Na₂MoF₆ [P-31m, #162] by GGA-PBEsol -> formation energy -2.62 eV/atom
full-Heusler ZrCo2Ga [Fm-3m], -2% biaxial strain in the (001) plane by PBEsol+SOC -> net spin moment 0.22 μB per atom
Ni₅Al₃ [P3m1, #156], ferromagnetic by optPBE-vdW -> near-Fermi-level density of states (DOS, window half-width ≈ 0.4 eV) 1.019 states/eV per atom, spin polarization around the Fermi energy -33.26 %, largest on-site spin moment 0.595 μB
CaPt2As [I-42d] by r2SCAN+SOC -> near-Fermi-level density of states (DOS, window half-width ≈ 0.2 eV) 0.388 states/eV per atom
Mg₂HgSe₃ [C2/m, #12] by r²SCAN -> ⟨dNN⟩ (Hg site, 6-fold coordination) 2.840 Å
ScAl₂N₃ [Amm2, #38] by DD-RSH-CAM -> calculated direct gap Eg,dir 3.835 eV
SrMgO₄ [C2, #5], +1% (100) biaxial strain by MACE-MPA-0 (machine-learned potential) -> V/N 12.8 Å^3/atom
RbPbTe₂ [I4/mcm, #140] by r²SCAN -> near-Fermi-level density of states (DOS, window half-width ≈ 0.2 eV) 0.378 states/eV per atom
NbWMn₂ [Fm-3m, #225] by RPA@r2SCAN -> formation energy 0.00 eV/atom
MnRh₂In [P4/mmm, #123], +2% (001) biaxial strain by PBEsol+DMFT -> maximum dynamically screened moment of a d shell in the paramagnetic state 4.032 μB, largest instantaneous d-electron local moment 4.128 μB
AlB₂N₂P [Imm2, #44] by HSE -> near-Fermi-level density of states (DOS, window half-width ≈ 0.2 eV) 0.092 states/eV per atom
Li₂SOH₂ [P1, #1], P1 ordering, 58% unlike pairs by GGA-PBEsol -> effective mass of electrons 0.51 m₀
CdTe₂O₅ [C2/c, #15] by HSE06+BSE -> n(589 nm) with excitonic effects 2.331
Rb₂MnBr₄ [Fmmm, #69], +2% strain applied along the [001] axis by SevenNet-l3i5 (machine-learned potential) -> elastic strain energy 1.045 meV/atom, tension-positive uniaxial stress 0.453 GPa
C₆H₂Br₂N₂O [P2₁2₁2₁, #19], at p = 1 GPa by SOGGA11 -> calculated energy band gap 1.93 eV
LiPtPd2 [P4/mmm], on the lattice of MgPtPd2 by HSE -> calculated energy band gap 0.00 eV
MgPb₃Sn₂Se₆ [P3m1, #156], +2% strain applied along the [11-20] axis by r²SCAN -> elastic strain energy 1.983 meV/atom, tension-positive uniaxial stress 1.171 GPa
AgAuN2O6 [P2] by LDA -> calculated energy band gap 1.13 eV
LiLa2O3H [Immm] by HSE -> calculated direct gap Eg,dir 3.991 eV
HfMnAg [I4mm, #107] by LDA -> calculated energy band gap 0.00 eV
Sr₂Ti₂Sb₂OF₂ [I4/mmm, #139] by SevenNet-l3i5 (machine-learned potential) -> formation energy -2.27 eV/atom
Ba2UCdO6 [Fm-3m] by r²SCAN -> V/N 16.2 Å^3/atom
CCl3F3Si [C2/m] by LDA -> V/N 18.4 Å^3/atom; vs measured: volume 21.24 Å³/atom (diffraction)
Mn₂MoS₂Se₄ [P3m1, #156] by LDA -> near-Fermi-level density of states (DOS, window half-width ≈ 0.2 eV) 0.514 states/eV per atom, spin polarization around the Fermi energy 69.62 %, largest on-site spin moment 1.298 μB